Calculated properties

Compound	Space group	System	Method	Remark	Result	observed
TaWN₂	P6̄m2	substitutional O impurity at the N site, 25% O doping	r2SCAN	-	a-axis lattice constant 2.893 Å; cell parameter along the c axis 6.551 Å; average nearest-neighbor distance at the 6-coordinate dopant site 2.448 Å; ΔV_atom/V_atom 12.83 %	-
NaLiAsPN4	I-4	-	PBEsol	-	a-axis lattice constant 4.939 Å; cell parameter along the c axis 7.142 Å	-
FeNiB₂(010) surface	Pmn2₁	thickness t = 15.6 Å	PET-OMAD-S (machine-learned potential)	-	E_surf 2.67 J/m^2	-
Ca₈BiSb₃O₂	Amm2	-	LDA	-	hole eff. mass (directional harmonic avg.) 0.232 m0; energy relative to the composition-weighted average of Ca₄Sb₂O and Ca₄Bi₂O in their I4/mmm forms 0.618 meV/atom	-
ScGaO3	R3c	-	PBEsol	-	enthalpy of formation -2.75 eV atom⁻¹	-
Sb4S3Se3	P2/m	sheet, 3 layers	PBE+D3	doubtful: the gap is so narrow that the bands may be inverted	hole eff. mass (directional harmonic avg.) 0.663 m0	-
GaAlO₃	R3m	2D form, 1 layer thick	PBEsol	doubtful	ionisation energy 6.01 eV	-
Pb₃SeTe₂	P3̄m1	neutral antisite Pb on the Te sublattice, 24-site supercell	PBE	doubtful: the moment doesn't fit the electron count, so bands are partly filled on this k-mesh	M_tot per cell 1.657 μ_B; highest spin magnetic moment among all atomic sites 0.171 μ_B	-
Sr₃VMnO₈	R3m	-	r2SCAN	-	highest spin magnetic moment among all atomic sites 1.682 μ_B	-
Ca₃MgF₈	Pm3̄m	-	PET-MAD-S 1.6 (machine-learned potential)	-	cell volume per atom 12.6 A^3/atom	-
hcp Re	-	substitutional Mo impurity, 1 out of 36	PBEsol	-	substitutional energy 0.51 eV	-
rhombohedral K₂Sn₂O₃	-	substitutional Sb impurity at the Sn site, 1 out of 8	PBE	-	a-axis lattice constant 6.114 Å; cell parameter along the c axis 14.33 Å; average nearest-neighbor distance at the 3-coordinate dopant site 2.014 Å; ΔV_atom/V_atom -1.923 %	-
TaPbS₂	P6₃/mmc	substitutional O impurity at the S site, 25% O doping	LDA	-	electronic density of states near the Fermi level (within about 0.4 eV) 0.291 states/eV per atom	-
ZrSe3	P21/m	sheet, 2 layers	rev-vdW-DF2	-	ionisation energy 5.40 eV	-
zinc-blende InSb	F-43m	(110) surface, 7.0 Å film	r2SCAN	-	theoretical Eg (direct) 1.034 eV	bulk InSb (zincblende, F-43m): band gap 0.17 eV (300 K)
SnGe₂SeTe₂	P3m1	neutral Ge vacancy (next to 3 Se and 3 Te), 24-site supercell	rev-vdW-DF2	-	average outward displacement of the defect's nearest neighbors -0.008 Å; maximum host-atom displacement 0.504 Å	-
TiTaGe2Si2	F222	(110) surface, 6.3 Å film	r2SCAN	-	WF 4.69 eV	-
MgBe₂As₂(112̄0) surface	P3̄m1	thickness t = 11.3 Å	PBEsol	-	ionisation energy 4.58 eV	-
Co2C	Pnnm	P substituting for C, 25% P	LDA	-	electronic density of states near the Fermi level (within about 0.4 eV) 0.902 states/eV per atom	-
In2Ga3PAs4	R3m	-	r2SCAN	-	enthalpy of formation -0.41 eV atom⁻¹	-
MgZn₃S₂Se₂(112̄0) surface	P3m1	thickness t = 8.0 Å	r²SCAN+D3(BJ)-ATM	doubtful: it includes the strain energy of another functional's geometry	E_surf 0.51 J/m^2	-
alpha-Co₂Si(100) surface	-	thickness t = 9.8 Å	PBE	-	WF 4.42 eV	-
CoAuSi₂	Pmn2₁	-	r²SCAN+rVV10	-	electronic density of states near the Fermi level (within about 0.2 eV) 0.317 states/eV per atom	-
diamond cubic Si	Fd-3m	(001) surface, 13.7 Å film, hydrogen-capped	HSE06@PBE	-	theoretical electronic band gap 1.65 eV	bulk Si (diamond cubic, Fd-3m): band gap 1.12 eV (300 K, absorptance spectroscopy with Tauc analysis)